Computed values

Q: What does OFR2 give for orthorhombic NiIrSi [No. 62]?
A: The volume per atom is 12.0 Å³ per atom.

Q: What does r²SCAN+rVV10 give for trigonal Li2PoBr6 [No. 162]?
A: The volume per atom is 28.0 Å³ per atom.

Task: estimate the r²SCAN+rVV10 result for monoclinic MgScAlO4 [No. 12].
Answer: volume per atom 10.7 Å³ per atom

Q: What does r²SCAN give for Rh2O3(II)-type Al2O3?
A: The volume per atom is 8.3 Å³ per atom.
Experimentally, Al2O3 (R-3c) has a volume of 8.53 Å³/atom (diffraction).

Q: What does r²SCAN give for monoclinic Pd8Bi2Sb [No. 12]?
A: The volume per atom is 17.5 Å³ per atom.

Task: estimate the r²SCAN result for theta-CuGa2.
Answer: volume per atom 15.2 Å³ per atom
Experiment gives it a volume of 15.59 Å³/atom (diffraction).

Q: What does r²SCAN give for monoclinic LaTaO4 [P21/c]?
A: The volume per atom is 13.7 Å³ per atom.
In experiments on it, the volume is 13.59 Å³/atom (diffraction).

Q: What does HSE06 give for monoclinic Mg3Se2S [No. 9]?
A: The volume per atom is 25.1 Å³ per atom.